Computed values

compound, space group, case, theory, remark, result, experimental value
hexagonal intermetallic Mn3Pt, P63/mmc, on the lattice of Mn3Pb, GGA-PBEsol, -, largest atomic spin magnetic moment 3.511 μ_B, "unstrained Mn3Pt (cubic, Pm-3m): ordered moment 3 μB (for Mn, 77 K)"
tetragonal BaCuF4 (barium copper fluoride), P4/mbm, -, MVS, -, largest atomic spin magnetic moment 0.753 μ_B, -
monoclinic BaCoSO, P21/m, -, rev-vdW-DF2, -, largest atomic spin magnetic moment 2.013 μ_B, "BaCoSO (orthorhombic, BaZnSO type, Cmcm): ordered moment 2.75 μB (for Co, neutron powder diffraction)"
rhombohedral RbCrSe2 (rubidium chromium selenide), R3m, -, r2SCAN+rVV10, -, largest atomic spin magnetic moment 3.108 μ_B, -
rhombohedral Ba2LaRuO6 (barium lanthanum ruthenium oxide), R-3, -1.5% biaxial strain in the (0001) plane, r2SCAN+rVV10, not the ground state, largest atomic spin magnetic moment 2.084 μ_B, "unstrained Ba2LaRuO6 (P-1): ordered moment 1.96 μB (powder, for Ru, neutron diffraction)"
tetragonal Na2MoF5 (sodium molybdenum fluoride), P4/mmm, -, HSE, not the ground state, largest atomic spin magnetic moment 1.918 μ_B, -
BaMoPO6, P312, -, PBEsol+U+SOC, not the ground state, largest atomic spin magnetic moment 0.908 μ_B; largest absolute orbital contribution to an atom's magnetic moment 0.006 μ_B, -
Nd2AuZnSi2, P-6m2, at 6 GPa, HSE03, "doubtful: the run may have ended in a false, metastable or unconverged electronic or spin state", largest atomic spin magnetic moment 3.480 μ_B, -
orthorhombic Cu2FeSiSe4, Fmm2, -, LDA, -, largest atomic spin magnetic moment 2.866 μ_B, -
cubic MnTiF6 (manganese titanium fluoride), Fm-3m, +2% uniaxial strain along [111], r2SCAN+SOC, -, largest atomic spin magnetic moment 4.618 μ_B; largest absolute orbital contribution to an atom's magnetic moment 0.001 μ_B, -
hexagonal NiCN2, P-6m2, at 4 GPa, B3LYP, -, largest atomic spin magnetic moment 1.495 μ_B, -
Ni2SiO4 spinel, -, +1.6% biaxial strain in the (110) plane, TASK, -, largest atomic spin magnetic moment 1.688 μ_B, "unstrained Ni2SiO4 (Pnma): ordered moment 2.03 μB (for Ni, 2 K, neutron powder diffraction)"
PRhF6, R-3, -, N12, -, largest atomic spin magnetic moment 1.800 μ_B, -
monoclinic CrFe2I6 (chromium iron iodide), C2/m, -, HSE, -, largest atomic spin magnetic moment 3.818 μ_B, -
trigonal BaCo2F6 (barium cobalt fluoride), P-31m, +0.8% uniaxial strain along [11-20], PBEsol+U, -, largest atomic spin magnetic moment 2.773 μ_B, -
hexagonal NiGaO3 (nickel gallium oxide), P63/mmc, -0.5% biaxial strain in the (11-20) plane, HSE, -, largest atomic spin magnetic moment 1.016 μ_B; strain energy -31.63 meV atom⁻¹; mean in-plane stress (negative in compression) 3.903 GPa, -
triclinic MnCr2S4 (manganese chromium sulfide), P-1, -, PBEsol+SOC, -, largest atomic spin magnetic moment 3.738 μ_B; largest absolute orbital contribution to an atom's magnetic moment 0.018 μ_B, "MnCr2S4 (Fd-3m): ordered moment 4.7 μB (powder, for Mn, 4.2 K, neutron diffraction)"
CuAgCoBr4, I-4, -, r2SCAN+rVV10, -, largest atomic spin magnetic moment 2.493 μ_B, -
cubic NaCeOsH6 (sodium cerium osmium hydride), F-43m, at 8 GPa, HISS, -, largest atomic spin magnetic moment 0.946 μ_B, -
rhombohedral KRhF6 (potassium rhodium fluoride), R-3, -, HSE, -, largest atomic spin magnetic moment 1.193 μ_B, -
monoclinic Sr2MnZnO2Te2, Cm, -, r2SCANh, -, largest atomic spin magnetic moment 3.955 μ_B, -
rhombohedral GdZnAsO, R-3m, -, GGA-PBEsol, -, largest atomic spin magnetic moment 6.746 μ_B, -
SrCuO6I, P312, +0.75% uniaxial strain along [1-100], GGA-PBEsol, -, largest atomic spin magnetic moment 0.913 μ_B; strain energy 0.309 meV atom⁻¹; uniaxial stress σ (positive in tension) 0.973 GPa, -
orthorhombic CrTe2 (chromium telluride), Cmcm, -, HSE, -, largest atomic spin magnetic moment 3.285 μ_B, -
rhombohedral VMoF6 (vanadium molybdenum fluoride), R-3, +2.25% uniaxial strain along [11-20], PBEsol+SOC, -, largest atomic spin magnetic moment 2.403 μ_B; largest absolute orbital contribution to an atom's magnetic moment 0.097 μ_B, -
CsErS2, R-3m, +2.4% biaxial strain in the (0001) plane, LDA+U, -, largest atomic spin magnetic moment 2.908 μ_B, -
tetragonal Li2GaVO4 (lithium gallium vanadium oxide), I-4, -, r²SCAN, doubtful: two programs disagree under PBEsol, largest atomic spin magnetic moment 1.570 μ_B, -
orthorhombic Eu4SSe2Te, Cmmm, -, HSE, -, largest atomic spin magnetic moment 6.949 μ_B, -
rhombohedral CoZrF6 (cobalt zirconium fluoride), R-3, -, r²SCAN, -, largest atomic spin magnetic moment 2.717 μ_B, -
orthorhombic MgVO3 (magnesium vanadium oxide), Cmcm, "+1.6% biaxial strain in the (100) plane, other dimensions held", PBEsol+U, -, largest atomic spin magnetic moment 1.045 μ_B, -
trigonal InGeCrF6, P3, +0.75% uniaxial strain along [11-20], HSE, -, largest atomic spin magnetic moment 2.578 μ_B, -
triclinic CuSeO3, P-1, at 8 GPa, PBEsol+SOC, not the ground state, largest atomic spin magnetic moment 0.565 μ_B; largest absolute orbital contribution to an atom's magnetic moment 0.054 μ_B, "CuSeO3 (P21/c): ordered moment 0.73 μB (for Cu, the larger of two copper sites' moments, at 1.5 K, by neutron diffraction, on a powder and a single crystal)"